Within HSE, TaWMo₃ (I4mm, #107) is found to have a density of states within about 0.4 eV of the Fermi level of 0.314 states/eV per atom.

An Al_Cd center (site 2 of 3) in ordered Cd₀.₅Zn₀.₅Te (C2, #5) (1 in every 9 substituted) was studied in r²SCAN, where its lattice constant a equals 6.339 Å, its lattice constant b equals 19.00 Å, its lattice constant c equals 6.326 Å, its mean distance from the doped site to its 4 nearest neighbours equals 2.670 Å and its change in volume per atom equals -0.072 %.

A sheet of Hf3ZrTiSe10 (Cm) (2 layers) was studied in r²SCAN+D3(BJ), where its cleavage energy equals 0.4 J/m².

A P_O center (site 2 of 2) in Y₃ScO₆ (R3̄, #148) (1 in every 24 substituted) was studied in DFT-LDA, where its calculated widest gap near the Fermi level equals 2.540 eV and its calculated gap between filled and empty levels equals 0.236 eV.

Within rev-vdW-DF2, a Mo_Cr center in WCr₄Ga (F4̄3m, #216) (1 in every 16 substituted) is found to have a density of states within about 0.4 eV of the Fermi level of 0.744 states/eV per atom.

Y₂IrNi (0 1 0) (Amm2, #38) (7.7 Å thick film) was studied in MGGAC, where its density of states within about 0.2 eV of the Fermi level equals 0.567 states/eV per atom.

InGa4As4Sb (Cm) was studied in HSE, where its volume equals 25 Å³ per atom.

Within r²SCAN+rVV10, Co₂Ge₃O₈ (1 0 0) (C2/m, #12) (14.3 Å thick film) is found to have an ionization energy of 5.0 eV.

When GaP0.4Sb0.6 (alloy, zinc blende, F-43m) is measured, the band gap is 1.04 eV (film, 300 K, spectroscopic ellipsometry). ordered GaP₀.₄Sb₀.₆ (R3m, #160) was studied in TASK (remark: doubtful: the gap is so narrow that the bands may be crossed or inverted), where its calculated smallest direct gap equals 0.053 eV.

CaLa₃Pt₂ (Pmc2₁, #26) was studied in HISS, where its density of states within about 0.4 eV of the Fermi level equals 0.742 states/eV per atom.

Within HSE, Sr₄Al₂Ge₂BiAs (Pm, #6) is found to have a calculated band gap of 0.0 eV.

A Be_Mg center in antifluorite magnesium germanide (Fm3̄m, #225) (1 in every 32 substituted) was studied in GGA-PBEsol, where its substitution energy equals 1.5 eV.

A neutral Se vacancy (next to 1 Mn and 2 Pt) in a sheet of MnPt2Se6 (27-atom cell) was studied in GGA-PBEsol (remark: doubtful), where its net spin moment of the cell equals 9 μB.

The (10-10) surface of Ti5In (P-62m) (4.4 Å film) was studied in HSE, where its work function equals 3.3 eV.

Within r²SCAN, Ga substituting for Si in BaPdSi (P213) (1 in 8) is found to have a lattice constant a of 6.726 Å, a mean distance from the doped site to its 3 nearest neighbours of 2.512 Å and a change in volume per atom of 1.029 %.

Within mBEEF, a Se_Tl[0] center (8-fold site) in Tl₂SiSe₃ (P1̄, #2) (36-site supercell) (remark: doubtful) is found to have a net spin moment of the cell of 0.999 μB and a largest spin moment on one atom of 0.284 μB.

Within r²SCAN+D3(BJ), a Sn_Te center in PtTe (R3̄m, #166) (1 in every 14 substituted) is found to have a lattice constant a of 3.961 Å, a lattice constant c of 20.03 Å, a mean distance from the doped site to its 3 nearest neighbours of 2.640 Å and a change in volume per atom of -0.503 %.

AgSeO₃ (P2₁/m, #11) was studied in HSE06+D3(BJ) (remark: doubtful: it includes the strain energy of another functional's geometry), where its formation energy equals -0.3 eV per atom.

An Al_Sn center in Hf₄SnC₂Bi (P6̄m2, #187) (1 in every 4 substituted) was studied in PET-OMat-S (machine-learned potential), where its substitution energy equals 0.3 eV.

Within TASK, Li₆CoO₄ (P4₂/nmc, #137) is found to have a largest spin moment on one atom of 2.605 μB.

Within GGA-PBEsol, Bi substituting for P in TaP (I41md) (1 in 18) is found to have a substitution energy of 4.4 eV.

A Zr_Ti center in ferric titanate (Fe₂TiO₅) (C2/c, #15) (1 in every 4 substituted) was studied in PBEsol+DMFT, where its largest lasting moment of a d shell in the paramagnet equals 4.676 μB and its largest instantaneous moment of a d shell equals 4.707 μB.

Within PET-MAD-S 1.6 (machine-learned potential), a Ge_W center in D019 WIr₃ (P6₃/mmc, #194) (1 in every 6 substituted) is found to have a substitution energy of 1.3 eV.

Within PET-OMat-S+D3(BJ) (machine-learned potential), a Cl_Br[0] center in Sr₃AsClBr₂ (P4/mmm, #123) (28-atom supercell, referenced to the pure elements) is found to have a formation energy of -0.5 eV.